1T-TiSe$_{2}$, at a pressure of 2 GPa by SevenNet-0 (machine-learned potential) => volume 22 Å³/atom [lab value: TiSe2 (P-3m1) at ambient pressure: volume 21.80 Å³/atom (diffraction)]
L12 Pt3Zn (space group Pm-3m), +2% uniaxial strain along [001] by MACE-MPA-0 (machine-learned potential) => volume 15 Å³/atom [lab value: unstrained Pt3Zn (Pm-3m): volume 14.75 Å³/atom (diffraction)]